{"compound": "CsNaPo", "space_group": "P4/nmm, no. 129", "method": "DFT-PBEsol", "volume [Å³/atom]": 41.7}
{"compound": "GaBNAs", "space_group": "Amm2, no. 38", "method": "HSE06+D3(BJ)", "calculated smallest direct gap [eV]": 2.664}
{"compound": "LaLiOSe", "space_group": "P4/nmm, no. 129", "method": "SevenNet-l3i5 (machine-learned potential)", "bulk modulus [GPa]": 56}
{"compound": "Na4Au2PSb", "space_group": "Amm2, no. 38", "method": "HSE12s", "calculated smallest direct gap [eV]": 0.742, "hole mass (harmonic mean over directions) [m_e]": 0.412}
{"compound": "ordered MnIn0.5Ga0.5", "space_group": "P4/mmm, no. 123", "system": "cell parameters taken from Ti2InGa", "method": "r²SCAN+SOC", "calculated band gap [eV]": 0.00}
{"compound": "PdPt3S4", "space_group": "Fmmm", "method": "TM", "remark": "doubtful: the gap is so narrow that the bands may be inverted", "hole mass (harmonic mean over directions) [m_e]": 0.412}
{"compound": "GaS (gallium monosulfide)", "space_group": "R-3m, no. 166", "method": "r²SCAN+rVV10", "volume [Å³/atom]": 21.7, "expt.": "GaS (P63/mmc): volume 21.57 Å³/atom (diffraction)"}
{"compound": "SrCd5O6", "space_group": "C2/m", "method": "r²SCAN+rVV10", "energy of formation [eV/atom]": -1.60}